(110)-oriented Ni2Si surface (space group Fm-3m), 9.4 Å film
functional: r²SCAN
work function: 4.9 eV
experiment: Ni2Si (Pnma): work function 4.9 eV

ZnSb2 (space group Pa-3), (001) surface, 16.4 Å film
functional: optB88-vdW
remark: doubtful: it includes the strain energy of another functional's geometry
surface energy: 0.3 J/m2

YSc2AlN4 (space group C2), Ge_Al (site 2 of 2), 25% Ge
functional: PBE
calculated widest gap near the Fermi level: 0.303 eV
calculated gap between filled and empty levels: 0.000 eV

(001)-oriented CdIn2 surface (space group C2/m), 22.8 Å film
functional: PBEsol
density of states within about 0.2 eV of the Fermi level: 0.439 states/eV per atom

MnGaAlSe4 (space group R3m), free-standing 2D crystal, 1 layer
functional: vdW-DF-C09
remark: doubtful: it includes the strain energy of another functional's geometry
formation energy: -0.4 eV/atom

Sc4InN5 (space group R-3m)
functional: PET-OMat-S (machine-learned potential)
formation energy: -1.5 eV/atom

β-Ga2O3 (space group C2/m), (100) surface, 11.8 Å film
functional: LDA
electron affinity: 4.9 eV
experiment: electron affinity 4 eV (single crystal, (100) face, photoemission spectroscopy)

6R-TaS2, free-standing 2D crystal, 1 layer
functional: r²SCAN+D3(BJ)-ATM+SOC
calculated band gap: 0.0 eV

Al2CS (space group P3m1)
functional: r²SCAN
remark: doubtful
hole mass (harmonic mean over directions): 0.536 m_e

Ir2Pd (space group I4/mmm), V_Pd^×, 27-atom cell, Pd-rich
functional: PBE
formation energy: 1.6 eV

Sn2S3Se (space group P3m1), Bi substituting for S (site 2 of 6), 5.56% Bi
functional: LDA
remark: doubtful: the moment doesn't fit the electron count, so bands are partly filled on this k-mesh
net spin moment of the cell: 1.189 μB
largest spin moment on one atom: 0.252 μB

GaAlO3 (space group R3c)
functional: HSE06@PBE
calculated widest gap near the Fermi level: 5.687 eV
calculated gap between filled and empty levels: 5.687 eV
experiment: GaAlO3 (alloy, R-3c): band gap 6.45 eV (film, XPS energy-loss onset)

In2AlAs2Sb (space group Imm2), (100) surface, 4.4 Å film
functional: r²SCAN
surface energy: 0.5 J/m2

(010)-oriented HfTiSi2 surface (space group P21/m), 3.7 Å film
functional: PBE
density of states within about 0.2 eV of the Fermi level: 0.699 states/eV per atom

GeBi2Se4 (space group R3m), free-standing 2D crystal, 2 layers
functional: HSE03
remark: doubtful: the k-mesh, or the interpolation on it, may be too coarse
work function: 4.7 eV

Ni3In2S2 shandite, Ni_In^× (6-fold site), 28-atom cell, from the pure elements
functional: SevenNet-0 (machine-learned potential)
formation energy: 2.0 eV

(11-20)-oriented Ca2SbCl surface (space group P3m1), 6.9 Å film
functional: PBEsol
electron affinity: 2.9 eV

(110)-oriented GeSiO4 surface (space group C2221), 10.0 Å film
functional: PBE0@PBE
ionization potential: 9.7 eV

PbGeS3, sheet
functional: r²SCAN
ionization potential: 6.1 eV

(110)-oriented RuNiSi2 surface (space group P4/mmm), 4.1 Å film
functional: PBEsol
surface energy: 1.4 J/m2

V4GaS8 (space group F-43m), (001) surface, 9.6 Å film
functional: r²SCAN
density of states within about 0.2 eV of the Fermi level: 0.134 states/eV per atom
spin polarisation near the Fermi level: -88.06 %
largest spin moment on one atom: 1.470 μB

Ta3Si2Ge4 (space group C2)
functional: PBEsol
density of states within about 0.4 eV of the Fermi level: 0.312 states/eV per atom
energy of mixing from TaSi2 and TaGe2 in the P6222 structure: 18.31 meV/atom

RbNaLi2O2 (space group Pmn21)
functional: SCAN
calculated band gap: 2.0 eV

Pb3S2Se (space group I4/mmm), As_S, 1 in 10
functional: r²SCAN
substitution energy: 1.8 eV